Simulation summary

* RbSn2Br5 (I4/mcm): DFT-PBE mean atomic volume 35.4 A^3/atom
* SnP2S6 (R3): rev-vdW-DF2 mean atomic volume 22.6 A^3/atom
* cubic silicon hexaboride: MS2 mean atomic volume 9.9 A^3/atom; vs experiment: volume = 10.06 Å³/atom (diffraction)
* B1 praseodymium monoarsenide: r²SCAN+rVV10 mean atomic volume 27.9 A^3/atom; vs experiment: volume = 26.96 Å³/atom (diffraction)
* Sb5O7I (P21/c): r²SCAN+rVV10 mean atomic volume 19.0 A^3/atom; vs experiment: volume = 19.20 Å³/atom (diffraction)
* orthoferrite YbFO: PBE+D3 mean atomic volume 10.6 A^3/atom; vs experiment: volume = 11.01 Å³/atom (diffraction)
* L12 PtCu3: PBE+D3 mean atomic volume 12.4 A^3/atom
* PrLuSe3 (Cmcm): vdW-DF-cx mean atomic volume 25.6 A^3/atom; vs experiment: volume = 25.67 Å³/atom (193 K, diffraction)
* rocksalt lutetium(III) nitride: HSEsol mean atomic volume 13.1 A^3/atom; vs experiment: volume = 13.53 Å³/atom (diffraction)
* K3SbS4 (Cmc21): vdW-DF3-opt2 mean atomic volume 28.2 A^3/atom; vs experiment: volume = 29.12 Å³/atom (diffraction)
* Nb5Ga3 (I4/mcm): revPBE+D3 mean atomic volume 16.1 A^3/atom; vs experiment: volume = 16.78 Å³/atom (diffraction)
* wurtzite BeO (P63mc): r²SCAN0 mean atomic volume 6.7 A^3/atom; vs experiment: volume = 6.90 Å³/atom (diffraction)
* GdAgGe (P-62m): r²SCANh mean atomic volume 21.1 A^3/atom; vs experiment: volume = 20.92 Å³/atom (diffraction)
* fluorite-type LaH2 (Fm-3m): PET-OMATPES (a learned potential that was trained on r²SCAN), at its own relaxed structure and not DFT's mean atomic volume 15.2 A^3/atom; vs experiment: volume = 15.00 Å³/atom (diffraction)
* chalcocyanite (copper sulphate): hybrid DFT (HSE06) mean atomic volume 11.6 A^3/atom; vs experiment: volume = 11.30 Å³/atom (diffraction)
* sulvanite copper niobium selenide: r²SCAN+rVV10 mean atomic volume 22.1 A^3/atom
* inverse spinel magnesium ferrite (Imma): PBE+U mean atomic volume 10.8 A^3/atom; vs experiment: MgFe2O4 (P4122): volume = 9.98 Å³/atom (diffraction)
* apatite pentacalcium fluoride triphosphate: LAK mean atomic volume 12.5 A^3/atom; vs experiment: volume = 12.55 Å³/atom (diffraction)
* barite (barium sulphate): r²SCAN+D4 mean atomic volume 14.3 A^3/atom; vs experiment: volume = 14.45 Å³/atom (diffraction)
* lanthanum nickel dicarbide (Amm2): DFT (r2SCAN) mean atomic volume 13.9 A^3/atom
* orthorhombic lanthanum gallium oxide (Pnma): B3LYP mean atomic volume 12.2 A^3/atom; vs experiment: volume = 11.74 Å³/atom (diffraction)
* Pr2Te4O11 (C2/c): BLYP mean atomic volume 17.5 A^3/atom; vs experiment: volume = 15.30 Å³/atom (diffraction)
* tetradymite-type Sb2Te2Se (R-3m): PBE0 mean atomic volume 32.2 A^3/atom; vs experiment: volume = 30.32 Å³/atom (302 K, diffraction)
* zirconium silicon sulfide (P4/nmm): vdW-DF2 mean atomic volume 18.5 A^3/atom; vs experiment: volume = 16.86 Å³/atom (diffraction)